Calculated properties

formula & system & functional & calculated bandgap energy [eV] & experiment \\
\hline
hexagonal molybdenum phosphide & [1-100] axis strained uniaxially by +1.6% & PBEsol+DMFT & 0.0 & unstrained MoP (P-6m2): band gap 0 eV (a metal, no gap) \\